Computed values

Hf2N in I41/amd by rSCAN (remark: doubtful: it includes the strain energy of another functional's geometry) => heat of formation -1.41 eV atom⁻¹
trigonal Cl6MnSn in P312, No. 149 by r²SCAN (remark: not the ground state; without LO-TO splitting) => ω_max(Γ) 299 cm^-1
Ba3Ag2Bi4 in C2/m, on the lattice of Ba3Ag2Sb4 by HISS => calculated bandgap 0.00 eV
monoclinic Ag2O6PV in C2/m, No. 12 by PBEsol => V/N 12.2 Å³/atom; vs measured: volume 12.33 Å³/atom (diffraction)
cubic IrPtTi6 in Pm-3, No. 200 by rSCAN => N(E) within ~0.2 eV of EF 1.268 states/eV per atom
cubic Ge8PdPt3 in Pm-3m, No. 221 by PBEsol+SOC => N(E) within ~0.4 eV of EF 0.459 states/eV per atom
Sc5Ag4Cd in P4/mmm by r²SCAN => N(E) within ~0.2 eV of EF 0.753 states/eV per atom
tetragonal AuNb8 in I4/mmm, No. 139, +2% equibiaxial strain in (001) by PET-OMAD-S (machine-learned potential) => energy relative to the unstrained structure 6.899 meV per atom, ⟨σ∥⟩ (tension positive) 3.148 GPa
Li3N in P6/mmm, +1% biaxial strain in the (0001) plane by PET-OMAD-S (machine-learned potential) => energy relative to the unstrained structure 1.023 meV per atom, ⟨σ∥⟩ (tension positive) 1.318 GPa
tetragonal GeHf2 in I4/mcm, No. 140, [001] axis strained uniaxially by +1.5% by HSE06 (remark: doubtful) => N(E) within ~0.2 eV of EF 0.361 states/eV per atom
tetragonal BiLu2P in P4/nmm, No. 129 by MACE-MPA-0 (machine-learned potential) (remark: doubtful: the cell is unstable against strain in DFT) => elastic constant C11 -77.15 GPa, elastic constant C12 178.8 GPa, elastic constant C13 22.52 GPa, elastic constant C33 107.0 GPa, elastic constant C44 12.56 GPa
TiSnO4 in I-4m2 by DD-PBE0 => calculated min. direct gap 4.508 eV